DFT results

1. PbBi2Sc2SnO12 in No. 35: r2SCAN+rVV10 elastic shear modulus 77 GPa, elastic modulus (E) 200 GPa
2. Ag2ZnSi4H3I3 in No. 2: r²SCAN V/N 25.3 Å³ per atom
3. NbMoO4 in I41md: r²SCAN E_form -2.43 eV per atom
4. Ti10Bi3O5 in C2/m: r²SCAN magnetization M 0.00 μ_B/atom
5. MgZn3AlAsS4 in P1, P on S's site: r2SCAN, against HSE06's band edges acceptor ionization energy ΔE_A from the valence band edge 0.94 eV, trap depth of the deepest defect level, relative to the nearest band edge 0.94 eV, E_peak of the acceptor emission 1.79 eV, classical barrier for nonradiative carrier capture 2.03 eV
6. Sc10Zr5Ru10Ag9Ga in I4, (001) surface, slab: large: BEEF-vdW, on RPBE's structures BEEF-vdW hydrogen adsorption energy E_ads -0.06 eV, ΔE_CO* (BEEF-vdW) -0.29 eV, hydrogen adsorption energy minus CO adsorption energy calculated with the BEEF-vdW functional 0.23 eV
7. Pb2Pa2O7 in No. 227: r2SCAN+rVV10 E_form -2.88 eV per atom
8. Hg2Al2S5 (11-2) in No. 5: r²SCAN surface energy 0.41 J/m2
9. NaCaLa4Pt6As6 in P-3m1: r²SCAN elastic shear modulus 35 GPa, elastic modulus (E) 93 GPa
10. V2Re in No. 139: r²SCAN V/N 13.6 Å³ per atom
11. Ca2MgTe3 (310) in No. 36: r2SCAN+rVV10 VBM depth below vacuum 5.39 eV
12. Ta4CN3 in No. 194: GGA-PBEsol magnetization M 0.00 μ_B/atom
13. spinel Ag2MoO4: r2SCAN+U+rVV10 V/N 14.1 Å³ per atom [observed: volume = 14.45 Å³/atom (298 K, diffraction)]
14. Ca4Hf3O10 in Pbca: HSE E_form -3.40 eV per atom
15. BaNiO2 in Cmcm: r2SCAN+U largest {hkl} Wulff area fraction 33 %, flatness of the crystal's equilibrium form 1.09, Wulff shape sphericity Ψ 0.88
16. Ho2(SeO3)3 (10-11) in No. 176: band alignment in G0W0 (on r2SCAN's bands) (remark: 4f levels left out) IP (G0W0, most stable surface) 8.80 eV, E_vac − E_CBM (G0W0, most stable face) 1.16 eV
17. Cu2HfI6 in Pc, (010) surface: r2SCAN+rVV10 surface energy 0.38 J/m2
18. Ni6IrZn3Al2 in P1, (010) surface, no spin: r²SCAN surface energy 2.01 J/m2
19. IrOsSbTeSeS (102) in No. 4: r2SCAN+rVV10 surface energy 1.35 J/m2
20. KBaZrSbO6 in P4/mmm: r²SCAN E_form -2.70 eV per atom
21. Zn3Al3O8 (01-12) in No. 166: r²SCAN surface energy 1.34 J/m2
22. Ca3Fe2Te2O12 in No. 142: HSE calculated band-gap energy 3.94 eV
23. Sr4Cu2ScInO6Se2 in No. 11: r²SCAN magnetization M 0.00 μ_B/atom
24. Yb2LuNbO6 in No. 14: a fit to the RPA's screening (on r2SCAN's bands) screening parameter μ 1.38 Å⁻¹
25. Li3AlHfO5 in No. 8: r²SCAN V/N 9.2 Å³ per atom
26. Sr7Mg4Cd13As16 in P3m1, no spin: r2SCAN+rVV10 volumetric mass density 5.61 g/cm3, cohesive energy E_c 2.96 eV per atom
27. Cu3VO4 in No. 62: r2SCAN+U volumetric mass density 5.46 g/cm3, E_compound − E_competing phases 67 meV atom⁻¹
28. Ca3Sn(CN2)4 in No. 160: HSE calculated band-gap energy (incl. SOC) 3.22 eV
29. Bi2InTaO7 in No. 74: HSE E_form -1.80 eV per atom
30. PaCoSn in No. 216: r²SCAN volumetric mass density 10.63 g/cm3, E_compound − E_competing phases -58 meV atom⁻¹, cohesive energy E_c 5.18 eV per atom
31. K4ZnAs2 in No. 166: r2SCAN+rVV10 volumetric mass density 2.48 g/cm3, E_compound − E_competing phases -49 meV atom⁻¹, cohesive energy E_c 2.22 eV per atom
32. Rb2AgTbCl6 in R-3, no spin: r2SCAN+rVV10 V/N 28.9 Å³ per atom